According to rev-vdW-DF2, Hf3SSe5 (Cm) has a cell volume per atom of 24.4 Å³ per atom.
According to PBEsol, CsCl-type RuTi has a cell volume per atom of 14.1 Å³ per atom. Experimentally, it has a volume of 14.42 Å³/atom (diffraction).
At the PET-OMat-S (machine-learned potential) level, Ta2Ag (P-1) shows a cell volume per atom of 18.2 Å³ per atom.
According to MACE-MPA-0 (machine-learned potential), PbSnTe2 (C2/m) has a cell volume per atom of 34.1 Å³ per atom.
At the r²SCAN level, As2GaIn2P (Pm, monoclinic) shows a cell volume per atom of 25.6 Å³ per atom.
At the mBEEF level, Br5ClRb2W (I4mm, tetragonal) shows a cell volume per atom of 33.2 Å³ per atom.
At the PBEsol level, Sc2Pt11AuIn2 (I4/mmm) shows a cell volume per atom of 15.8 Å³ per atom.
According to HSE06+D3, O4S3TeZr4 (I4mm, tetragonal) has a cell volume per atom of 16.9 Å³ per atom.
According to rVV10, Sc2S2Te (Cm) has a cell volume per atom of 24.0 Å³ per atom.
According to r²SCAN, AuCNS (C2/c, monoclinic) has a cell volume per atom of 19.5 Å³ per atom.
At the r²SCAN level, IrPtRh2 (P4/mmm, tetragonal) shows a cell volume per atom of 14.2 Å³ per atom.
At the PBEsol level, AcO6ScTe (P312, trigonal) shows a cell volume per atom of 14.6 Å³ per atom.
At the PBEsol level, Ag2SiTe3 (Cm, monoclinic) shows a cell volume per atom of 29.5 Å³ per atom.
According to PBEsol, Ca2NiSi3 (P-62m, hexagonal) has a cell volume per atom of 19.0 Å³ per atom.
At the PBEsol level, Er2O7Zr2 (C2/m, monoclinic) shows a cell volume per atom of 16.0 Å³ per atom.
According to PET-OMAD-S (machine-learned potential), Mo7V5 (C2/m, monoclinic) has a cell volume per atom of 14.3 Å³ per atom.
According to r²SCAN, HfIr4Ni4Zr3 (Cm, monoclinic) has a cell volume per atom of 15.8 Å³ per atom.
At the r²SCAN level, Ba2InTe4 (P21/m, monoclinic) shows a cell volume per atom of 38.9 Å³ per atom.
At the PBEsol level, AuCu3In (Imma) shows a cell volume per atom of 14.4 Å³ per atom.
According to PET-OMat-S (machine-learned potential), InRuZr (Cmcm, orthorhombic) has a cell volume per atom of 19.3 Å³ per atom.
At the HSE06 level, V3AlN (Cmcm) shows a cell volume per atom of 11.7 Å³ per atom.
At the PBEsol level, BrCl4Cs4I3Pb2 (Amm2, orthorhombic) shows a cell volume per atom of 41.9 Å³ per atom.
According to r2SCAN+SOC, NiAs-type TeZr has a cell volume per atom of 24.1 Å³ per atom. Experiment gives TeZr (P63/mmc) a volume of 22.49 Å³/atom (diffraction).
According to PBEsol, Lu2Ni2Sn (P4/mbm, tetragonal) has a cell volume per atom of 18.1 Å³ per atom.